{"compound": "V-Cr-Co compound VCrCo6", "space_group": "#187", "method": "rVV10", "density of states within about 0.2 eV of the Fermi energy [states/eV per atom]": 1.058}
{"compound": "Li-Sc-Co compound LiSc4Co2", "space_group": "#166", "system": "at the lattice parameters of LiSc4Ir2", "method": "DFT (r2SCAN)", "density of states within about 0.2 eV of the Fermi energy [states/eV per atom]": 0.941, "elastic stiffness constant C11 [GPa]": 71.88, "elastic stiffness constant C12 [GPa]": 47.72, "elastic stiffness constant C13 [GPa]": 60.34, "elastic stiffness constant C33 [GPa]": 61.34, "elastic stiffness constant C44 [GPa]": 31.53}
{"compound": "TaN", "space_group": "P63/mmc", "method": "DFT (PBEsol)", "density of states within about 0.2 eV of the Fermi energy [states/eV per atom]": 0.177}
{"compound": "AlBSb2", "space_group": "#160", "system": "+2.25% equibiaxial strain in (10-10)", "method": "DFT (PBEsol)", "density of states within about 0.2 eV of the Fermi energy [states/eV per atom]": 0.075, "mean in-plane stress σ_∥ (positive = tensile) [GPa]": 3.206}
{"compound": "LuV2O6 (lutetium vanadium oxide)", "space_group": "#12", "method": "DFT (PBEsol)", "density of states within about 0.2 eV of the Fermi energy [states/eV per atom]": 0.488, "spin polarization around the Fermi energy [%]": 99.94, "maximum local spin moment [μB]": 0.496}
{"compound": "Cr-Rh compound CrRh3", "space_group": "#221", "system": "+2% equibiaxial strain in (001), other strain components zero", "method": "DFT (PBEsol)", "density of states within about 0.2 eV of the Fermi energy [states/eV per atom]": 0.977, "average Fermi velocity [10⁵ m/s]": 4.751, "spin polarization around the Fermi energy [%]": 37.33, "maximum local spin moment [μB]": 1.830, "magnetocrystalline anisotropy K per atom (K > 0 for an easy axis) [meV per atom]": -0.009, "uniaxial magnetocrystalline anisotropy constant K_u (positive for easy axis) [MJ/m³]": -0.103}
{"compound": "YPt5As (yttrium platinum arsenide)", "space_group": "#123", "method": "hybrid DFT (HSE06)", "density of states within about 0.2 eV of the Fermi energy [states/eV per atom]": 0.174}
{"compound": "Mo-Fe-Ir compound MoFeIr2", "space_group": "#123", "system": "uniaxial strain ε = -2.4% along [001]", "method": "hybrid DFT (HSE06)", "density of states within about 0.2 eV of the Fermi energy [states/eV per atom]": 0.427, "average Fermi velocity [10⁵ m/s]": 4.963, "ΔE vs. the undeformed cell [meV per atom]": 11.82, "σ (uniaxial, tension positive) [GPa]": -11.36}
{"compound": "BaLi2Si (barium lithium silicide)", "space_group": "#194", "method": "LAK", "density of states within about 0.2 eV of the Fermi energy [states/eV per atom]": 0.152}
{"compound": "Zr4AuC2As", "space_group": "#187", "system": "at the lattice parameters of Ti4AuC2As", "method": "DFT (r2SCAN)", "density of states within about 0.2 eV of the Fermi energy [states/eV per atom]": 0.443}
{"compound": "RuCo2CuNiAl5", "space_group": "#38", "method": "SOGGA", "density of states within about 0.2 eV of the Fermi energy [states/eV per atom]": 0.405}
{"compound": "LuYTl6", "space_group": "P4/mmm", "system": "+1.5% shear strain between [100] and [001]", "method": "DFT (PBEsol)", "density of states within about 0.2 eV of the Fermi energy [states/eV per atom]": 0.432, "ΔE vs. the undeformed cell [meV per atom]": 0.518, "shear stress σ_s [GPa]": 0.445}
{"compound": "NiCu5", "space_group": "P-3m1", "method": "TM", "density of states within about 0.2 eV of the Fermi energy [states/eV per atom]": 0.441, "spin polarization around the Fermi energy [%]": -10.89, "maximum local spin moment [μB]": 0.262}
{"compound": "Pt4Al5Ge (platinum aluminum germanide)", "space_group": "#65", "system": "at the lattice parameters of Ru4Al5Ge", "method": "rMS-RPBEl", "density of states within about 0.2 eV of the Fermi energy [states/eV per atom]": 0.252}
{"compound": "Ti3Cu4", "space_group": "I4/mmm", "system": "-0.8% uniaxial strain along [001]", "method": "DFT (PBEsol)", "density of states within about 0.2 eV of the Fermi energy [states/eV per atom]": 0.550, "spin polarization around the Fermi energy [%]": 3.21, "maximum local spin moment [μB]": 0.247, "ΔE vs. the undeformed cell [meV per atom]": 0.443, "σ (uniaxial, tension positive) [GPa]": -1.227, "lab value": "unstrained Ti3Cu4 (I4/mmm): ordered moment 0.17 μB (single crystal, for Ti, 5 K, single-crystal neutron diffraction)"}
{"compound": "In3S4", "space_group": "P-43m", "method": "DFT (LDA)", "density of states within about 0.2 eV of the Fermi energy [states/eV per atom]": 0.319, "ΔE relative to Fd-3m [meV per atom]": 84.90}
{"compound": "SbAlPAs", "space_group": "#25", "method": "DFT (LDA)", "density of states within about 0.2 eV of the Fermi energy [states/eV per atom]": 0.250}
{"compound": "Eu2BiSb2 (europium bismuth antimonide)", "space_group": "#71", "system": "uniaxial strain ε = +1% along [010]", "method": "DFT (PBEsol)", "density of states within about 0.2 eV of the Fermi energy [states/eV per atom]": 2.024, "spin polarization around the Fermi energy [%]": 83.62, "maximum local spin moment [μB]": 6.518, "ΔE vs. the undeformed cell [meV per atom]": 0.555, "σ (uniaxial, tension positive) [GPa]": 0.637}
{"compound": "Cr2Hf2C3 (chromium hafnium carbide)", "space_group": "#160", "system": "+2% equibiaxial strain in (10-10)", "method": "SCAN", "remark": "doubtful: the average over energy may be far from the value at the Fermi level itself, and can even change the other way", "density of states within about 0.2 eV of the Fermi energy [states/eV per atom]": 0.264}
{"compound": "Pt-Ru-Al compound Pt2RuAl4", "space_group": "#160", "method": "DFT (r2SCAN)", "remark": "doubtful: the average over energy may be far from the value at the Fermi level itself, and can even change the other way", "density of states within about 0.2 eV of the Fermi energy [states/eV per atom]": 0.531}
{"compound": "Ir-Co-Al compound Ir5CoAl4", "space_group": "#123", "method": "DFT (LDA)", "density of states within about 0.2 eV of the Fermi energy [states/eV per atom]": 0.547, "spin polarization around the Fermi energy [%]": -59.53, "maximum local spin moment [μB]": 1.887}
{"compound": "Sc6In2N (scandium indium nitride)", "space_group": "#225", "system": "+3% equibiaxial strain in (111), other strain components zero", "method": "DFT (LDA)", "density of states within about 0.2 eV of the Fermi energy [states/eV per atom]": 0.982}
{"compound": "Ti3Ni2Ga3", "space_group": "P-62m", "method": "rev-vdW-DF2", "density of states within about 0.2 eV of the Fermi energy [states/eV per atom]": 0.809}
{"compound": "Ta-Rh-Ni compound Ta4RhNi", "space_group": "#97", "method": "hybrid DFT (HSE06)", "density of states within about 0.2 eV of the Fermi energy [states/eV per atom]": 0.621, "arithmetic mean of the Voigt and Reuss shear moduli [GPa]": 74.83, "Hill-averaged Young's modulus [GPa]": 203.3, "elastic stiffness constant C11 [GPa]": 340.1, "elastic stiffness constant C12 [GPa]": 235.9, "elastic stiffness constant C13 [GPa]": 143.4}
{"compound": "Lu-Ni-Ir-Al compound Lu2NiIrAl4", "space_group": "#38", "method": "DFT (PBEsol)", "density of states within about 0.2 eV of the Fermi energy [states/eV per atom]": 0.538}
{"compound": "Ba-In compound Ba5In", "space_group": "#123", "method": "DFT (LDA)", "density of states within about 0.2 eV of the Fermi energy [states/eV per atom]": 1.279}
{"compound": "ordered Ge0.9Sn0.1", "space_group": "#82", "method": "GFN1-xTB (tight binding)", "density of states within about 0.2 eV of the Fermi energy [states/eV per atom]": 0.018}
{"compound": "Nb-Ru-Al compound NbRu5Al4", "space_group": "#123", "method": "LAK", "density of states within about 0.2 eV of the Fermi energy [states/eV per atom]": 0.556}
{"compound": "Hf3S5Te", "space_group": "#156", "method": "OFR2", "density of states within about 0.2 eV of the Fermi energy [states/eV per atom]": 0.202}
{"compound": "Fe3Mn", "space_group": "P2/m", "method": "PBEsol+SOC", "density of states within about 0.2 eV of the Fermi energy [states/eV per atom]": 1.082, "maximum local spin moment [μB]": 2.119, "highest atom-resolved orbital moment m_L in absolute value [μB]": 0.046}
{"compound": "Pd-Ni-Ag-In compound PdNi2AgIn2", "space_group": "#65", "method": "hybrid DFT (HSE06)", "density of states within about 0.2 eV of the Fermi energy [states/eV per atom]": 0.309}
{"compound": "Sr2RhPtSi2 (strontium rhodium platinum silicide)", "space_group": "#115", "system": "at the lattice parameters of Sr2RhCoSi2", "method": "DFT (PBEsol)", "density of states within about 0.2 eV of the Fermi energy [states/eV per atom]": 0.349}